Calculated properties

Al in Fm-3m; AM05; longitudinal elastic wave velocity 7.01 km/s; transverse acoustic velocity 3.65 km/s; Debye temperature 480 K [lab value: longitudinal speed of sound = 6420 m/s (298 K, rolled), transverse speed of sound = 3040 m/s (298 K, rolled), Debye temperature = 428 K (fcc)]
zinc-blende InAs; GGA-PBE; longitudinal elastic wave velocity 3.93 km/s; transverse acoustic velocity 2.18 km/s; Debye temperature 232 K [lab value: longitudinal speed of sound = 4.28 km/s, transverse speed of sound = 2.35 km/s, Debye temperature = 249 K (sphalerite, 0 K)]
pyrite-type PtAs2; r²SCAN+rVV10; longitudinal elastic wave velocity 5.25 km/s; transverse acoustic velocity 3.08 km/s; Debye temperature 387 K [lab value: Debye temperature = 325 K (approximate)]
Ti2AlN in P63/mmc; revPBE+D3; longitudinal elastic wave velocity 8.87 km/s; transverse acoustic velocity 5.49 km/s; Debye temperature 775 K [lab value: longitudinal speed of sound = 8.553 km/s (polycrystal, resonant ultrasound spectroscopy), transverse speed of sound = 5328 m/s (211 MAX phase), Debye temperature = 740 K (211 MAX phase, from elastic constants)]
rutile CrO2; r²SCAN; longitudinal elastic wave velocity 9.20 km/s; transverse acoustic velocity 5.01 km/s; Debye temperature 773 K
A15 Cr3Ir; BEEF-vdW; longitudinal elastic wave velocity 5.50 km/s; transverse acoustic velocity 3.06 km/s; Debye temperature 429 K [lab value: Debye temperature = 449 K (A15)]
melonite (NiTe2); LAK; longitudinal elastic wave velocity 2.66 km/s; transverse acoustic velocity 1.37 km/s; Debye temperature 117 K
LaTi2Al20 in Fd-3m; r²SCAN; longitudinal elastic wave velocity 7.50 km/s; Debye temperature 583 K
EuOs4Sb12 in Im-3; r²SCAN+D4; longitudinal elastic wave velocity 4.37 km/s; transverse acoustic velocity 2.41 km/s; Debye temperature 275 K [lab value: Debye temperature = 304 K (filled skutterudite, single crystal, calorimetric, with separate Einstein mode)]
fcc Ca in Fm-3m; vdW-DF-cx; longitudinal elastic wave velocity 4.14 km/s; transverse acoustic velocity 2.23 km/s; Debye temperature 209 K [lab value: longitudinal speed of sound = 4180 m/s (α (Cu type, fcc)), transverse speed of sound = 2210 m/s (fcc (A1), 348 K), Debye temperature = 230 K (fcc, low-temperature value)]
chalcopyrite AgGaS2 in I-42d; AM05; longitudinal elastic wave velocity 4.58 km/s; transverse acoustic velocity 2.21 km/s; Debye temperature 265 K [lab value: Debye temperature = 255 K (T -> 0 K)]
TiRh3 in Pm-3m; BEEF-vdW; longitudinal elastic wave velocity 6.11 km/s; transverse acoustic velocity 3.48 km/s; Debye temperature 469 K [lab value: Debye temperature = 526 K (calorimetric)]